Au3Sb2F18 (P21/c): calculated and measured properties

Volume
- calculated, r2SCAN+rVV10: 13.92 Å³/atom
- measured: 14.48 Å³/atom (diffraction)